We ran PET-OMat-S (machine-learned potential) on TiSiO4 [Cmmm] (remark: without LO-TO splitting) and found that its highest zone-center phonon is 830 cm-1.
We ran PET-OMat-S (machine-learned potential) on Nb4VN5 [P-6m2] (+2% biaxial strain in the (0001) plane, other dimensions held) and found that its energy relative to the unstrained cell is 18.71 meV/atom and its mean in-plane stress, positive in tension is 13.41 GPa.
When L10 AuAg [P4/mmm, no. 123] (ε$_{biax}$ = +1% in the (100) plane, all other strains zero) is calculated with EAM (force field), the lowest optical phonon at the zone centre (negative if imaginary) is 91.24 cm⁻¹.
We ran PBEsol on Al3PAs2 [P3m1] (-1.2% biaxial strain in the (0001) plane) and found that its static dielectric constant is 11.
When B2 TiAu [Pm-3m] is calculated with SCAN, the density of states within about 0.2 eV of the Fermi level is 0.674 states/eV per atom, the spin polarisation near the Fermi level is 11.62 % and the largest spin moment on one atom is 0.684 μB. In the lab, TiAu (orthorhombic Pmma) shows an ordered moment of 0.15 μB (for Ti, neutron diffraction).
We ran PBE on the tungsten germanide WGe$_2$ [I4/mmm, no. 139] ((100) in-plane biaxial strain of +0.5%) and found that its density of states within about 0.2 eV of the Fermi level is 0.306 states/eV per atom, its mean Fermi velocity is 4.625 10⁵ m/s, its energy relative to the unstrained cell is 0.821 meV/atom and its mean in-plane stress, positive in tension is 1.709 GPa.
We ran r²SCAN on Sc2AlN3 [Immm] (+1% biaxial strain in the (001) plane) and found that its volume is 11 Å³/atom.
We ran PET-OMat-S (machine-learned potential) on CdZnSSe [R3m, no. 160] and found that its lowest optical phonon at the zone centre (negative if imaginary) is 48.23 cm⁻¹.
When AsGaSc$_2$N$_4$ [Pm, no. 6] is calculated with LDA, the electron effective mass is 0.47 m_e.
We ran PET-OMat-S (machine-learned potential) on PdCo2Si6 [P-3m1] (remark: without LO-TO splitting) and found that its highest zone-center phonon is 367 cm-1.
When NaMn2InS4 [I-42m] is calculated with HSE06, the computed band gap is 3.2 eV.
When the zirconium vanadium platinum silicide ZrVPt$_2$Si$_2$ [Pmn2$_1$, no. 31] (spin-unpolarized) is calculated with LAK (remark: doubtful: it includes the strain energy of another functional's geometry), the energy relative to the ferromagnetic start is 370.8 meV per V atom.
We ran SevenNet-l3i5 (machine-learned potential) on ordered Hf$_{0.5}$Ti$_{0.5}$N [Pmmn, no. 59] (+3.6% [010]/[001] shear strain) and found that its energy relative to the unstrained cell is 3.593 meV/atom and its shear stress is 2.991 GPa.
When rock-salt CdSe is calculated with MACE-MPA-0 (machine-learned potential), the volume is 24 Å³/atom. In experiments on CdSe (P63mc), the volume is 28.05 Å³/atom (diffraction).
We ran r²SCAN on the lead cadmium selenide PbCdSe$_2$ [P$\bar{6}$m2, no. 187] (remark: doubtful) and found that its density of states within about 0.2 eV of the Fermi level is 0.206 states/eV per atom.
When Re [P6$_3$/mmc, no. 194] (uniaxial strain ε = +3% along [0001]) is calculated with r²SCAN, the volume is 15 Å³/atom.